Computed values

crystal	space group	system	method	remark	calculated least direct gap [eV]	experimental value
chalcopyrite LiGaTe2	I-42d	on the r2SCAN+rVV10 structure	HSE06 hybrid DFT	-	2.64	band gap = 2.41 eV
KTaO3	Pm-3m	-	optB86b-vdW	-	2.78	smallest direct gap = 4.15 eV (295 K, spectroscopic ellipsometry)
tetragonal CsAuCl3 perovskite	I4/mmm	on the r2SCAN+rVV10 structure	HISS	-	1.29	-
RbInS2	C2/c	on the r2SCAN+rVV10 structure	HSE06 hybrid DFT	-	3.28	-
Bi12TiO20	I23	-	DFT-LDA	-	2.66	-
filled skutterudite CeOs4P12	-	-	optB88-vdW	-	0.19	optical gap = 0.3 eV (filled skutterudite, optical)
In2BP3O12	P6_3/m	on the r2SCAN structure	CAM-B3LYP	-	9.31	-
Ag2Nb(S2)(P2S6)	Pnma	-	r2SCAN0	-	3.67	-
CsCl-type CsAu	-	on the r2SCAN structure	an optimally tuned hybrid with spin-orbit coupling	-	1.86	-
Ba5(BO3)3F	Pnma	-	B3LYP	-	5.75	optical gap = 5.3 eV (orthorhombic, Sr5(BO3)3F type, single crystal, 300 K, optical absorption)
Tb4GaSbS9	Aea2	-	rVV10	4f levels left out	2.19	band gap = 2.44 eV (orthorhombic)
Ba2B6O9(OH)4	P2_1	on the r2SCAN structure	CAM-B3LYP	-	10.44	-